Simulation summary

| crystal | symmetry | system | theory | result | measured |
|---|---|---|---|---|---|
| Ruddlesden-Popper Ba2SnO4 | No. 139 | uniaxial strain ∥ [001]: +1% | HSE06 hybrid DFT | cell volume per atom 16.4 Å3/atom | unstrained Ba2SnO4 (I4/mmm): volume = 16.17 Å³/atom (diffraction) |
| orthorhombic Ba2Au4ZnGaIn2 | No. 21 | - | r2SCAN meta-GGA | cell volume per atom 24.7 Å3/atom | - |
| cubic Y2CuAu | No. 225 | - | PET-OMAD-S (machine-learned potential) | isotropic aggregate V_P 3.839 km/s; polycrystalline shear wave velocity 1.946 km/s; Debye temperature from elastic constants 234.2 K | - |
| orthorhombic TaNb2W2V | No. 65 | - | GAM | calculated band-gap energy 0.00 eV | - |
| cubic LiMgCuSn | No. 216 | - | HSE06 hybrid DFT | cell volume per atom 16.8 Å3/atom | - |
| cubic V2MoRu | No. 225 | - | HSE06 hybrid DFT | average DOS within approximately ±0.2 eV of the Fermi level 0.216 states/eV per atom | - |
| Ge2Sn3S7Se3 | P3m1 | - | r2SCAN+D3(BJ) | bulk modulus B 36 GPa | - |
| rhombohedral In2Ga3P2Bi3 | No. 160 | - | DFT (PBEsol) | lowest optical-branch frequency at the BZ center (negative for an imaginary mode) 20.15 1/cm | - |